rhombohedral La1 O12 Sb5 (R$\bar{3}$m), -2.4% biaxial strain in the (0001) plane by revPBE => energy relative to the unstrained structure 11.36 meV/atom, average in-plane stress (σ$_{xx}$ + σ$_{yy}$)/2 (tensile > 0) -5.027 GPa
Mg3SeTe2 (Imm2), +1.5% uniaxial strain along [100] by PBEsol (remark: without LO-TO splitting) => highest Γ-point phonon frequency 278 1/cm
monoclinic ordered Zr$_{0.5}$Ti$_{0.5}$N (Cm) by LAK (remark: doubtful: it includes the strain energy of another functional's geometry) => formation energy per atom -1.76 eV per atom
tetragonal C3 Nb2 Ta1 (I4/mmm) by r2SCAN => atomic volume 11.2 Å^3/atom
2H-CuAlO2 (P63/mmc), at 5 GPa by PBEsol => lowest zone-center optical phonon frequency (negative if imaginary) 70.01 1/cm, mean clamped-ion dielectric constant 5.723; vs observed: CuAlO2 (R-3m) at ambient pressure: electronic permittivity 5.1 (single crystal, in the basal plane, fit to refractive-index dispersion from interference fringes)
tetragonal ordered Mn$_3$Si$_{0.5}$Sn$_{0.5}$C (P4/mmm), on the lattice of Mn6GaSnC2 by LDA (VWN) => calculated electronic band gap 0.00 eV
hcp elemental silver, +2.4% biaxial strain in the (10-10) plane by EAM (force field) (remark: without LO-TO splitting) => highest Γ-point phonon frequency 150 1/cm
hexagonal Pb1 Se3 Zr1 (P6$_3$/mmc), on the lattice of BaZrSe3 by r2SCAN => nearest-neighbor distance averaged over all atoms 2.873 Å, avg. NN distance at the Pb site (12 neighbors) 3.700 Å
monoclinic ordered Ge$_{0.5}$Si$_{0.5}$O$_2$ (Cm), Cm order with 75% unlike pairs by PBE => atomic volume 19.1 Å^3/atom
monoclinic ordered Ta$_{0.5}$Nb$_{0.5}$As$_{0.5}$P$_{0.5}$ (Cm), +1.2% uniaxial strain along [010] by r2SCAN => energy relative to the unstrained structure 1.500 meV/atom, uniaxial stress (tension positive) 2.251 GPa
ScNbO4 (P-4m2) by GW (G0W0 from PBE) => calculated electronic band gap 3.01 eV; vs observed: ScNbO4 (monoclinic wolframite-type, P2/c): band gap 4.8 eV (powder, UV-vis diffuse reflectance)
rhombohedral ordered GaP$_{0.2}$As$_{0.8}$ (R3m) by PBE0 => calculated electronic band gap 2.30 eV; vs observed: GaP0.2As0.8 (alloy, F-43m): band gap 1.62 eV (300 K)
trigonal ordered Mg$_{0.25}$Zn$_{0.75}$O (P3m1), +2.4% biaxial strain in the (11-20) plane by r2SCAN (remark: without LO-TO splitting) => highest Γ-point phonon frequency 591 1/cm
L10 PdPt (P4/mmm) by SevenNet-0 (machine-learned potential) => bulk modulus B$_0$ 185 GPa
Al4PSbAs2 (I-4), +1.6% biaxial strain in the (110) plane by r2SCAN => harmonic average of the effective mass of holes over crystal directions 0.267 m_e, energy relative to the unstrained structure 5.805 meV/atom, average in-plane stress (σ$_{xx}$ + σ$_{yy}$)/2 (tensile > 0) 2.411 GPa
Heusler Co2FeIn (Fm-3m) by PBEsol => atomic volume 12.8 Å^3/atom; vs observed: volume 11.67 Å³/atom (diffraction)
Ge5SSe2Te2 (Cm), -4.5% biaxial strain in the (001) plane by PBEsol => energy relative to the unstrained structure 21.00 meV/atom, average in-plane stress (σ$_{xx}$ + σ$_{yy}$)/2 (tensile > 0) -3.445 GPa
KCrS2 (R-3m), -3.6% biaxial strain in the (0001) plane, other dimensions held by r2SCAN => nearest-neighbor distance averaged over all atoms 2.562 Å, shortest K–X distance (X in the first shell) 3.033 Å, d$_{max}$ from K to its first coordination shell 3.033 Å
trigonal PtAs$_2$ (platinum diarsenide) (P$\bar{3}$m1) by LDA => electronic density of states near the Fermi level (within about 0.4 eV) 0.462 states/eV per atom
orthorhombic O4 Ta1 V1 (Cmmm) by LDA => electronic density of states near the Fermi level (within about 0.2 eV) 0.580 states/eV per atom, spin polarisation in the vicinity of the Fermi level 85.41 %, largest atomic spin magnetic moment 1.264 μB
orthorhombic In$_2$O$_3$ (indium sesquioxide) (Pbcn), +1.5% biaxial strain in the (001) plane by r2SCAN => a-axis lattice constant 8.111 Å, cell parameter along the b axis 5.610 Å, unit cell dimension c 5.548 Å, calculated density 7.305 g/cm3, nearest-neighbor distance averaged over all atoms 2.153 Å, shortest In–X distance (X in the first shell) 2.139 Å; vs observed: In2O3 (Pbcn): a = 7.929, b = 5.482, c = 5.59 Å (powder, on the paper's own axes); unstrained In2O3 (phase not stated): density 7.179 g/cm³ (cubic)
3R-MoSSe by GFN1-xTB (tight binding) (remark: doubtful: it relaxed to a cell whose proportions differ from the given one's by over 8%) => atomic volume 18.6 Å^3/atom
ZnTe (zinc telluride) by bond-order (force field) => atomic volume 27.4 Å^3/atom; vs observed: volume 28.08 Å³/atom (diffraction)
orthorhombic Be3 O4 Zn1 (Amm2), +1.2% shear strain between [001] and [010] by PBEsol => nearest-neighbor distance averaged over all atoms 1.659 Å, shortest O–X distance (X in the first shell) 1.587 Å, d$_{max}$ from O to its first coordination shell 1.947 Å